## monoclinic Ti3MoSi3Ge in Pm, -2% [100] uniaxial strain
DFT (PBEsol) results
remark: doubtful: it relaxed to a cell whose proportions differ from the given one's by over 8%
mean atomic volume: 14.3 Å3/atom

## monoclinic Pt2Ni2GeSi3 in Pm, +0.8% equibiaxial strain in (100)
DFT (PBE) results
DOS within ~0.2 eV of EF: 0.363 states/eV per atom
mean in-plane stress σ∥ (positive = tensile): 1.851 GPa

## monoclinic TaVO5 in P2_1/m, -1.5% equibiaxial strain in (010)
DFT (r2SCAN) results
directional harmonic mean hole mass ⟨1/mh*⟩⁻¹: 2.280 m_e
strain energy: 5.510 meV per atom
mean in-plane stress σ∥ (positive = tensile): -4.639 GPa

## InGaPAs in P-4m2
PBE+SOC results
directional harmonic mean hole mass ⟨1/mh*⟩⁻¹: 0.079 m_e

## La2FeAlO6 in P4/mmm, at 1.5 GPa
RPBE results
remark: doubtful
maximum site-projected spin moment: 2.474 μB

## WMoSe4, sheet, +2.4% uniaxial strain in its plane, at right angles to a shortest lattice vector
hybrid DFT (HSE06) results
electron affinity: 3.66 eV

## cubic Mg3Hg in Pm-3m
DFT (PBE) results
theoretical band gap Eg: 0.00 eV
measured: Mg3Hg (hP8 (Na3As), P63/mmc): band gap 0 eV (a metal, no gap)

## ThAu2 in P6/mmm
DFT (r2SCAN) results
calculated density: 15.23 g/cm3
mean nearest-neighbour distance: 2.923 angstrom
a: 4.776 angstrom
c-axis length: 3.454 angstrom
average Au-site bond length (3 nearest neighbors): 2.757 angstrom
measured: a = 4.74, c = 3.402 Å (diffraction)

## AgCd in Pm-3m
DFT (PBEsol) results
mean atomic volume: 18.2 Å3/atom
measured: volume 18.46 Å³/atom (diffraction)

## rhombohedral LiAuCl2 in R-3m
DFT (PBE) results
formation energy per atom: -0.77 eV/atom

## trigonal Ga3AlIn2N6 in P31m
DFT (PBE) results
directional harmonic mean hole mass ⟨1/mh*⟩⁻¹: 0.397 m_e

## trigonal Cu3Mg in P-3m1, under an applied pressure of 2 GPa
PET-OMat-S (machine-learned potential) results
mean atomic volume: 13.4 Å3/atom

## rhombohedral Ga4AlN2Sb3 in R3m
PET-OMat-S (machine-learned potential) results
remark: without LO-TO splitting
highest Γ-point phonon frequency: 552 cm^-1

## tetragonal SrCaHfIrO6 in I-4, +1.5% [100] uniaxial strain
DFT (PBEsol) results
magnetic moment: 0.09 Bohr magnetons per atom

## ZnSe, +1.2% [110] uniaxial strain
DFT (PBEsol) results
directional harmonic mean hole mass ⟨1/mh*⟩⁻¹: 0.216 m_e
strain energy: 0.713 meV per atom
σ_uniaxial (tensile > 0): 0.928 GPa
measured: unstrained ZnSe (zincblende, F-43m): hole mass 0.6 m_e (300 K)

## tetragonal Sn2GeSiO8 in I-4
DFT (PBEsol) results
mean atomic volume: 10.1 Å3/atom

## Sc2Sn2S5, atomically thin sheet
WC results
electron affinity: 5.49 eV

## trigonal SrCeO3 in P3m1
PBEsol0 results
theoretical lowest direct bandgap: 4.319 eV

## rhombohedral ZnCTe2 in R3m, using the HgCTe2 cell parameters
rev-vdW-DF2 results
theoretical band gap Eg: 0.00 eV

## orthorhombic TiTaGe2 in Pmm2, +1.2% equibiaxial strain in (001)
DFT (PBEsol) results
longest Ta bond length in the first coordination shell: 2.994 angstrom
strain component in the direction normal to (001): -1.415 %

## CdPbSeTe in P3m1
DFT (PBE) results
calculated density: 5.640 g/cm3
mean nearest-neighbour distance: 2.807 angstrom
a: 4.736 angstrom
c-axis length: 7.975 angstrom
average Pb-site bond length (4 nearest neighbors): 3.026 angstrom

## InAlO3, atomically thin sheet, using the GaAlO3 cell parameters
hybrid DFT (HSE06) results
remark: doubtful
ionization energy: 9.66 eV

## HfZrGe2S8 in P2
DFT (PBEsol) results
remark: doubtful: it includes the strain energy of another functional's geometry
formation energy per atom: -0.76 eV/atom

## monoclinic Ti3CrN4 in C2/m
DFT (PBE) results
magnetic moment: 0.14 Bohr magnetons per atom

## monoclinic WPtS2Se2 in C2/m, under an applied pressure of 2 GPa
r2SCAN+rVV10 results
a: 12.17 angstrom
cell length b: 3.457 angstrom
c-axis length: 6.310 angstrom
calculated density: 8.467 g/cm3
mean nearest-neighbour distance: 2.433 angstrom
distance from platinum to the closest atom in its first coordination shell: 2.406 angstrom

## PtCuAl3 in P3m1
PET-OMat-S (machine-learned potential) results
remark: without LO-TO splitting
highest Γ-point phonon frequency: 353 cm^-1

## Sn in Pm-3m
DFT (LDA) results
mean atomic volume: 27.0 Å3/atom
measured: Sn (I41/amd): volume 27.05 Å³/atom (diffraction)

## Bi3SbSe2Te4, atomically thin sheet, biaxially strained in plane by -0.75%
DFT (PBEsol) results
remark: doubtful
electron affinity: 4.71 eV

## orthorhombic HfZrO4 in Cmmm, -0.8% [001] uniaxial strain
HSE06@PBE results
theoretical lowest direct bandgap: 5.623 eV

## tetragonal Ba2HfO4 in I4/mmm, under an applied pressure of 4 GPa
PET-OMAD-S (machine-learned potential) results
C44: 42.87 GPa

## trigonal InGa3S4 in P3m1, +1% equibiaxial strain in (0001)
vdW-DF-cx results
theoretical lowest direct bandgap: 1.181 eV

## cubic In3GaAs4 in P-43m
DFT (PBEsol) results
mean atomic volume: 26.8 Å3/atom